Computed values

1. AuITe$_{2}$ in Pmma, orthorhombic: r2SCAN+rVV10 average volume per atom 31.0 Å^3/atom [observed: volume 30.24 Å³/atom (diffraction)]